DFT results

formula & symmetry & system & experiment & functional & remark & result \\
\hline
ordered Zn0.25Hg0.75Se & #38 & - & - & PBEsol & - & atomic volume 27.3 Å³/atom \\
MgScAg2 & #225 & - & - & r2SCAN & - & λe-ph 0.334; electron MFP at 300 K 7.828 nm \\
Ni2AuZn & #12 & - & - & r2SCAN & - & atomic volume 12.8 Å³/atom \\
BaY2O4 & Cmcm & - & - & PBEsol & doubtful & reciprocal of the direction-averaged inverse hole effective mass 2.575 m_e \\
Sr3BiBr3 & Pm-3m & - & - & r2SCAN & - & lowest Γ-point phonon frequency excluding acoustic modes (imaginary reported as negative) 40.57 cm^-1 \\
ordered In0.6Al0.4As & #44 & lattice parameters set to In3Al2P5 values & - & r2SCAN & - & calculated smallest direct gap 1.586 eV \\
GaSnIO6 & #149 & - & - & PBEsol & doubtful: two programs disagree under PBEsol & ε(0) 29.3 \\
Mg2NbCu3 & #123 & - & - & MACE-MPA-0 (machine-learned potential) & - & lowest Γ-point phonon frequency excluding acoustic modes (imaginary reported as negative) 91.32 cm^-1 \\
K4Se3S & P3m1 & - & - & r2SCAN+D3(BJ) & - & electron band mass 0.56 m_e \\
MgZnSc4O8 & #160 & - & - & r2SCAN & without LO-TO splitting & highest Γ-point phonon frequency 683 cm^-1 \\
MgCd2Ge3As6 & #5 & - & - & HSE12s & - & density of states within about 0.4 eV of the Fermi energy 0.091 states/eV per atom \\
ordered Mg0.5Zn0.5Te & #122 & - & - & r2SCAN & - & lowest Γ-point phonon frequency excluding acoustic modes (imaginary reported as negative) 57.35 cm^-1; κl,avg (300 K) 12.36 W/m·K; 300 K lattice thermal conductivity (LTC) transverse to the c axis 12.10 W/m·K; c-axis κ_lat at 300 K 12.87 W/m·K; orientation-averaged phonon thermal conductivity at 300 K for isotopically pure material 12.75 W/m·K \\
Ca4Si2Se7S & #6 & - & - & HSE06 & - & calculated bandgap 3.35 eV \\
BaPdSnSi2 & #107 & +3% shear deformation between [001] and [110] & - & r2SCAN & without LO-TO splitting & highest Γ-point phonon frequency 280 cm^-1 \\
Ca4AsSbO & #107 & - & - & MACE-MPA-0 (machine-learned potential) & - & C44 30.25 GPa; ν_VRH 0.214; longitudinal acoustic velocity (polycrystalline average) 4.984 km/s; polycrystalline shear wave velocity 3.005 km/s; ΘD (elastic) 338.5 K \\
In5GaAs2Bi4 & C2 & - & - & PBEsol & without LO-TO splitting & highest Γ-point phonon frequency 205 cm^-1 \\
NbHf5C6 & P-3m1 & - & - & SG4 & - & atomic volume 12.0 Å³/atom \\
Ga3AlAs3N & #160 & - & - & HSE06 & - & enthalpy of formation -0.31 eV per atom \\
ordered AlP0.8As0.2 & #119 & at p = 2 GPa & - & TASK & - & calculated smallest direct gap 2.496 eV \\
Nb2MoCo & P4/mmm & +3.6% uniaxial strain along [001] & - & r2SCAN & - & lattice parameter a 3.166 Å; unit-cell parameter c 6.374 Å; theoretical density 8.854 g cm⁻³; mean nearest-neighbour (NN) spacing 2.742 Å; minimum distance from Mo to its nearest neighbors 2.760 Å; maximum first-shell Mo–neighbour separation r_max 3.187 Å \\
CsRbHfCl6 & #216 & - & - & PBEsol & - & ε(0) 8.3 \\
Bi4As2TeSe3 & #8 & - & - & r2SCAN & doubtful: the gap is so narrow that the bands may be inverted & electron band mass 0.22 m_e \\
MoP2 & #36 & - & - & LDA & - & atomic volume 14.3 Å³/atom \\
Li2PtO3 & #12 & - & band gap = 2.3 eV (UV-visible reflectance) & r2SCAN+D3(BJ)-ATM & - & calculated bandgap 2.44 eV \\
ordered Ga0.8Al0.2Sb & #44 & - & - & SCAN & doubtful: the gap is so narrow that the bands may be inverted & reciprocal of the direction-averaged inverse hole effective mass 0.047 m_e \\
GaAl4Sb5 & I-4m2 & - & - & r2SCAN & - & theoretical density 4.449 g cm⁻³; mean nearest-neighbour (NN) spacing 2.670 Å; lattice parameter a 4.366 Å; unit-cell parameter c 30.79 Å; average Sb-site bond length (4 nearest neighbors) 2.671 Å \\
WC-type WN & - & - & volume = 10.23 Å³/atom (diffraction) & LDA & - & atomic volume 9.9 Å³/atom \\
HfZrPtS6 & Cm & - & - & DD-RSH-CAM & - & calculated bandgap 1.96 eV \\
BaMnWO6 & #149 & under uniaxial strain of +1% in the [11-20] direction & - & PBEsol+U & - & maximum atom-resolved spin moment 3.112 Bohr magnetons \\
Ba2SrMn2O8 & #166 & (0001) in-plane biaxial strain of -1.5% & - & r2SCAN & - & atomic volume 14.8 Å³/atom \\
CsGeF3 & #161 & - & - & G0W0+BSE & - & index of refraction n at a wavelength of 589 nm accounting for electron-hole attraction 1.644 \\
BaSrMg & #216 & lattice parameters set to BaSrIn values & - & HISS & - & calculated bandgap 0.00 eV \\